Computed values

PBE gives zirconium titanium nitride (ZrTi6N7) in C2/m (under biaxial strain of +1.5% in the (001) plane) a density of states within about 0.4 eV of the Fermi energy of 0.420 states/eV per atom.

AM05 gives BaCaZr2O6 in P4/mmm (remark: doubtful) a harmonic average of the effective mass of holes over crystal directions of 1.284 m_0.

Measurements on CdS (F-43m) find an electronic permittivity of 5.27 (zincblende) and a refractive index of 2.5 (hawleyite, at 589 nm). PBE predicts that zinc-blende cadmium sulphide (remark: doubtful) has an average ε∞ of 6.282 and an orientationally averaged refractive index in the long-wavelength limit of 2.506.

PBE predicts that hexagonal praseodymium sesquioxide (under biaxial strain of +2% in the (10-10) plane) has a density of states within about 0.2 eV of the Fermi energy of 1.932 states/eV per atom, a spin polarization around the Fermi energy of 100 %, a maximum local spin moment of 1.877 Bohr magnetons, an elastic strain energy of 3.899 meV atom⁻¹ and a half-trace of the in-plane stress tensor (compression negative) of 1.976 GPa.

LDA gives silver gold iodide (AgAuI2) in P3m1 (remark: doubtful: it includes the strain energy of another functional's geometry) a ΔHf of -0.27 eV per atom.

PW91 predicts that iridium palladium germanide (IrPdGe) in P4/nmm has a V/N of 16.2 Å³ per atom.

PBEsol predicts that ordered Ge0.8Si0.2 in Imma has a V/N of 22.3 Å³ per atom.

PBEsol gives calcium iron niobium oxide (Ca2FeNbO6) in P4/mmm a density of states within about 0.2 eV of the Fermi energy of 0.291 states/eV per atom, a spin polarization around the Fermi energy of -53.12 % and a maximum local spin moment of 2.247 Bohr magnetons.

LDA predicts that ordered Ta0.5Nb1.5AsBi in Pmm2 (ε_[001] = +3%, uniaxial) has an elastic strain energy of 6.605 meV atom⁻¹ and a σ_uniaxial (tensile > 0) of 3.494 GPa.

PBEsol predicts that ordered AlP0.25Sb0.75 in P-4m2 has a V/N of 26.9 Å³ per atom.

MS2 predicts that LiGaO2 (lithium gallium oxide) in Fd-3m (remark: doubtful: it includes the strain energy of another functional's geometry) has a ΔE vs. R-3m order of 2.443 meV atom⁻¹.

LDA predicts that Al4In2N3Sb3 in P3m1 (under 2 GPa pressure) has a density of states within about 0.4 eV of the Fermi energy of 0.267 states/eV per atom.

Experimentally, IrPb (P63/mmc) has a volume of 19.21 Å³/atom (diffraction). PET-OMAD-S (machine-learned potential) predicts that IrPb intermetallic in R-3m has a V/N of 19.4 Å³ per atom.

r²SCAN predicts that MgCr2O4 in I41/amd has a net spin moment of 0.00 μB per atom.

Stillinger-Weber (force field) predicts that Hg2SeTe in R3m (+2% uniaxial strain along [0001]) has an elastic strain energy of 1.984 meV atom⁻¹ and a σ_uniaxial (tensile > 0) of 1.038 GPa.

PBEsol gives calcium cadmium phosphide (CaCd2P2) in P-3m1 (ε_[11-20] = +0.8%, uniaxial) an elastic strain energy of 0.381 meV atom⁻¹ and a σ_uniaxial (tensile > 0) of 0.844 GPa.

As measured, unstrained LaAlO3 (Pm-3m) has a volume of 11.08 Å³/atom (diffraction). PBE+D4 predicts that cubic LAO in Pm-3m (ε_[110] = -1.5%, uniaxial) has a V/N of 10.7 Å³ per atom.

r²SCAN gives Li6Fe5CoO12 in C2/m a maximum local spin moment of 4.110 Bohr magnetons.

PBEsol predicts that CoCu2 intermetallic in Fm-3m has a min. optical phonon freq. at Γ (imag. as negative) of 176.8 cm⁻¹.

PET-OMAD-S (machine-learned potential) gives ordered PtGe0.5Si0.5 in Pmn21 a V/N of 15.5 Å³ per atom.

rSCAN gives Nb3Sn (triniobium tin) in Pm-3n (fixed Nb3Ge cell) a density of states within about 0.2 eV of the Fermi energy of 1.273 states/eV per atom.

GFN1-xTB (tight binding) predicts that AlB3N2P2 in P3m1 has a density of states within about 0.2 eV of the Fermi energy of 0.188 states/eV per atom.

r²SCAN gives hafnium tantalum carbide (HfTa3C4) in Pm-3m a ΔHf of -0.85 eV per atom.

In the lab, Ta (Im-3m) shows a shear modulus of 69 GPa (bcc (A2)), a Young's modulus of 186 GPa (body-centered cubic, 298 K), a C11 of 267 GPa (single crystal, 300 K), a C12 of 154.5 GPa (bcc, 298 K) and a C44 of 82 GPa (single crystal, 300 K). EAM (force field) predicts that Ta in Im-3m has a Voigt–Reuss–Hill shear modulus of 68.18 GPa, a Hill Young's modulus EH of 182.9 GPa, a C11 of 261.0 GPa, a C12 of 158.1 GPa and a C44 of 82.34 GPa.